Computed values

With r2SCAN+D3(BJ), we obtain for I incorporated on the Se sublattice in trigonal ZrTiS3Se (P3m1) (1 in every 4 substituted) an a-axis length of 3.592 Å, a c lattice constant of 11.89 Å, an average distance from the dopant site to its 3 nearest neighbors of 2.842 Å and a per-atom volume change ΔV/V_0 of 2.277 %. Calculations on MgAu2TiGe2 (R3m) with GGA-PBEsol yield an a-axis length of 4.287 Å and a c lattice constant of 21.25 Å. Calculations on Sr2HfRuO6 (C2/m) with r²SCAN yield an a-axis length of 9.798 Å, a b-axis lattice constant of 5.653 Å, a c lattice constant of 5.703 Å and a β (conventional cell) of 125.5 deg. Calculations on Pb substituting for Ag in AgAuF4 (Fmmm) (1 in 4) with r²SCAN yield an a-axis length of 8.110 Å, a b-axis lattice constant of 8.118 Å, a c lattice constant of 10.93 Å, an average distance from the dopant site to its 8 nearest neighbors of 2.515 Å and a per-atom volume change ΔV/V_0 of 2.691 %. With GGA-PBEsol, we obtain for Bi substituting for Si (site 1 of 3) in Ge3Si3N8 (Pm) (1 in 6) an a-axis length of 7.911 Å, a b-axis lattice constant of 3.068 Å, a c lattice constant of 7.966 Å, an average distance from the dopant site to its 4 nearest neighbors of 2.119 Å and a per-atom volume change ΔV/V_0 of 6.253 %. Calculations on monoclinic LaYTa2O8 (C2) with r²SCAN yield an a-axis length of 7.114 Å, a b-axis lattice constant of 11.22 Å and a c lattice constant of 5.106 Å. In the lab, P (Cmce) shows a = 3.313, b = 10.473, c = 4.374 Å (orthorhombic black phosphorus (A17), neutron powder diffraction, on the paper's own axes). Calculations on P (Cmce) with PBE+D3(BJ) yield an a-axis length of 3.324 Å, a b-axis lattice constant of 10.19 Å and a c lattice constant of 4.161 Å. With GGA-PBEsol, we obtain for monoclinic Ta2O5 (C2/m) an a-axis length of 8.560 Å, a b-axis lattice constant of 6.725 Å, a c lattice constant of 5.796 Å and a β (conventional cell) of 131.2 deg. In the lab, KMgF3 (Pm-3m) shows a = 3.973 Å (perovskite, cubic or pseudocubic perovskite cell) and a density of 3.2 g/cm³. Calculations on perovskite KMgF3 (Pm-3m) with r²SCAN yield an a-axis length of 3.970 Å, a crystal density of 3.194 g/cm3, a ⟨d_NN⟩ of 2.150 Å and an average distance from Mg to its 6 nearest neighbors of 1.985 Å. Calculations on orthorhombic MgCd2ZnO4 (Amm2) with GGA-PBE yield an a-axis length of 3.423 Å, a b-axis lattice constant of 8.786 Å, a c lattice constant of 8.036 Å, a crystal density of 5.201 g/cm3, a ⟨d_NN⟩ of 2.040 Å and an average distance from O to its 2 nearest neighbors of 2.004 Å. Calculations on P substituting for Ge (site 3 of 3) in SnSi5Ge6 (P31m) (1 in 18) with GGA-PBE yield an a-axis length of 6.963 Å, a c lattice constant of 6.558 Å, an average distance from the dopant site to its 4 nearest neighbors of 2.458 Å and a per-atom volume change ΔV/V_0 of -0.365 %. With GGA-PBE, we obtain for orthorhombic MgCd4Te5 (Imm2) an a-axis length of 4.676 Å, a b-axis lattice constant of 23.34 Å, a c lattice constant of 6.597 Å, a crystal density of 5.128 g/cm3, a ⟨d_NN⟩ of 2.849 Å and a shortest nearest-neighbor distance of 2.821 Å. With GGA-PBE, we obtain for cubic Ba2ZrSnO6 (Fm-3m) an a-axis length of 8.417 Å, a crystal density of 6.466 g/cm3, a ⟨d_NN⟩ of 2.277 Å and an average distance from Ba to its 12 nearest neighbors of 2.976 Å. With GGA-PBE, we obtain for O incorporated on the N sublattice (next to 3 In and 3 Sc) in rhombohedral YScIn2N4 (R-3m) (1 in every 16 substituted) an a-axis length of 3.361 Å, a c lattice constant of 32.18 Å, an average distance from the dopant site to its 6 nearest neighbors of 2.393 Å and a per-atom volume change ΔV/V_0 of 0.429 %. With GGA-PBE, we obtain for P incorporated on the S sublattice (next to 3 Cu and 1 Ga) in monoclinic CuGaS2 (Cm) (biaxial ε_∥ = -1% on (10-10), doping level 1/16) an a-axis length of 6.642 Å, a b-axis lattice constant of 3.762 Å, a c lattice constant of 6.166 Å, an average distance from the dopant site to its 4 nearest neighbors of 2.231 Å and a per-atom volume change ΔV/V_0 of -0.052 %. Experimentally, CdSe (P63mc) has a density of 5.66 g/cm³. Calculations on rock-salt CdSe with GGA-PBEsol yield an a-axis length of 5.621 Å, a crystal density of 7.160 g/cm3, a ⟨d_NN⟩ of 2.810 Å and a shortest nearest-neighbor distance of 2.810 Å. With r2SCAN+D3(BJ), we obtain for P incorporated on the Se sublattice in trigonal SnWS3Se (P3m1) (1 in every 4 substituted) an a-axis length of 3.409 Å, a c lattice constant of 12.24 Å, an average distance from the dopant site to its 3 nearest neighbors of 2.436 Å and a per-atom volume change ΔV/V_0 of -1.023 %. Calculations on orthorhombic Cs2SnBr2I4 (Imm2) with GGA-PBE yield an a-axis length of 8.416 Å, a b-axis lattice constant of 11.80 Å, a c lattice constant of 8.343 Å, a crystal density of 4.216 g/cm3, a ⟨d_NN⟩ of 3.101 Å and a shortest nearest-neighbor distance of 2.671 Å. Calculations on Co substituting for Cr in CrNbS4 (P-6m2) (1 in 4) with rVV10 yield an a-axis length of 3.287 Å, a c lattice constant of 11.94 Å and an average distance from the dopant site to its 6 nearest neighbors of 2.333 Å. With GGA-PBE, we obtain for orthorhombic CdZn5O6 (Pmm2) an a-axis length of 3.320 Å, a b-axis lattice constant of 10.05 Å and a c lattice constant of 4.698 Å. Calculations on monoclinic In2AlAsSb2 (Cm) with LDA yield an a-axis length of 7.563 Å, a b-axis lattice constant of 13.17 Å and a c lattice constant of 4.366 Å. Calculations on Si5C3Ge2 (P3m1) with GGA-PBE yield an a-axis length of 3.283 Å and a c lattice constant of 14.87 Å. Calculations on P incorporated on the Se sublattice in rhombohedral NaSbSe2 (R-3m) (1 in every 32 substituted) with r²SCAN (remark: doubtful: the cells may differ in a second way, such as a distortion that only some of them made, so their differences needn't come from the stated change) yield an a-axis length of 4.116 Å, a c lattice constant of 21.14 Å and a per-atom volume change ΔV/V_0 of -0.005 %. Calculations on W substituting for Nb in TaNbN (P3m1) (1 in 9) with GGA-PBEsol yield an a-axis length of 3.093 Å, a c lattice constant of 4.792 Å, an average distance from the dopant site to its 3 nearest neighbors of 2.157 Å and a per-atom volume change ΔV/V_0 of -0.615 %.